Computed values

BaMg2P2 in I4/mmm
functional: r2SCAN meta-GGA
volume: 24.1 Å³ per atom

KS3ScZn in Cmcm
functional: r2SCAN+rVV10
volume: 22.1 Å³ per atom

RhSnSr in Pnma
functional: DFT (PBEsol)
volume: 23.0 Å³ per atom

MoNbSi4 in P4/mmm
functional: r2SCAN+rVV10
volume: 13.9 Å³ per atom

Zn2PO4 in P-1
functional: r2SCAN meta-GGA
volume: 14.6 Å³ per atom

CsCl-type thorium monoselenide
functional: r2SCAN meta-GGA
volume: 24.6 Å³ per atom
measured: ThSe (Fm-3m): volume 25.19 Å³/atom (diffraction)

Pd4Th3 in R-3
functional: r2SCAN meta-GGA
volume: 22.8 Å³ per atom

BaPdSb in Pnma
functional: r2SCAN meta-GGA
volume: 27.1 Å³ per atom

Na2ZnCl4 in Pnma
functional: r2SCAN+rVV10
volume: 24.3 Å³ per atom

Hf2Ta4Pd in I4/mmm
functional: r2SCAN meta-GGA
volume: 18.5 Å³ per atom

BiBrCdO2 in Cmcm
functional: HSE06 hybrid DFT
volume: 19.6 Å³ per atom

KSnBr2F in P21
functional: r2SCAN meta-GGA
volume: 31.7 Å³ per atom